Computed values

formula	space group	case	method	remark	result	measured
intermetallic Zn9Li	#123	-	HSE06	-	volume 15.2 Å³ per atom	-
intermetallic HfTi5In2	#65	-	HSE06	-	theoretical band gap 0.00 eV	-
KIF2	#194	under biaxial strain of +1.5% in the (10-10) plane	HSEsol	-	lowest optical phonon at the zone centre (negative if imaginary) -26.07 cm⁻¹	-
AgTlSnCl5F	#1	-	PBEsol	-	shear modulus (Hill average) 4.44 GPa; Young's modulus (Hill average) 11.87 GPa; highest zone-centre vibration of the computed cell 463.8 cm⁻¹; energy of mixing from AgTlSnF6 and AgTlSnCl6 in the P312 structure -11.57 meV/atom; Poisson's ratio (Hill average) 0.337; longitudinal speed of sound in a polycrystal 2.052 km/s	-
intermetallic SrAg2Au2	#139	-	r²SCAN	-	resistivity from phonons at 300 K (in the basal plane) 18.44 μΩ cm; resistivity from phonons at 300 K (along c) 8.564 μΩ cm; electron-phonon coupling constant λ 0.332; electrons' mean free path at 300 K 13.69 nm	-
InGa5B2P8	#160	using the InGa5B2As8 cell parameters	PBEsol	doubtful: the gap is so narrow that the bands may be crossed or inverted	theoretical band gap 0.02 eV	-
baddeleyite (ZrO2)	-	-	PET-OMat-S (machine-learned potential)	-	mean lattice thermal conductivity at 300 K 8.339 W/(m K); mean lattice thermal conductivity at 300 K with a single isotope of each element 8.411 W/(m K)	thermal conductivity = 7.1 W/(m K) (monoclinic, ceramic, 298 K)
intermetallic TiAl	#51	-	TM	-	formation energy -0.38 eV per atom	TiAl (P4/mmm): formation enthalpy = -73 kJ/mol